Calculated properties

r2SCAN meta-GGA gives an isolated sheet of ordered InCl0.5Br0.5 (isotropic in-plane strain of +3%) a hole mass (harmonic mean over directions) of 0.601 m_e, an energy relative to the unstrained cell of 4.486 meV/atom and a mean in-plane stress, positive in tension of 0.515 N/m.

RPBE gives hexagonal Sc2AlP3 [P-6m2] (P = 10 GPa) a density of states within about 0.2 eV of the Fermi level of 0.187 states/eV per atom.

HSE06 hybrid DFT predicts that trigonal ordered W0.5Mo0.5Se0.5TeS0.5 [P3m1] (under biaxial strain of +1% in the (0001) plane) has a theoretical smallest direct gap of 1.130 eV.

DFT (PBEsol) predicts that Ba3SrTa2O9 [P-3m1] (+1.6% biaxial strain in the (11-20) plane) has a lattice constant a of 5.965 Å, a lattice constant c of 7.743 Å, a density of 7.094 g/cm³, a mean distance to the nearest neighbour of 2.166 Å, a shortest distance from Sr to its first shell of neighbours of 2.393 Å and a longest distance from Sr to its first shell of neighbours of 2.428 Å. As measured, unstrained Ba3SrTa2O9 (P-3m1) has a = 5.95, c = 7.47 Å (powder).

r2SCAN meta-GGA predicts that trigonal Sn2ZnTe3 [P-3m1] has a lattice constant a of 4.350 Å, a lattice constant c of 10.68 Å, a density of 6.506 g/cm³ and a mean distance to the nearest neighbour of 3.043 Å.

DFT (PBEsol) gives Ge3Sn [P63mc] a lowest optical phonon at the zone centre (negative if imaginary) of 36.83 cm⁻¹.

PBE+D3(BJ) predicts that hexagonal Hg3AsSe4I [P63mc] (under +2.25% shear between [1-100] and [11-20]) has a mean distance to the nearest neighbour of 2.595 Å, a shortest distance from Se to its first shell of neighbours of 2.437 Å and a longest distance from Se to its first shell of neighbours of 2.691 Å.

r2SCAN meta-GGA predicts that tetragonal NaLaRu2O6 [P4/mmm] has a density of states within about 0.2 eV of the Fermi level of 0.706 states/eV per atom and a largest spin moment on one atom of 0.000 μB.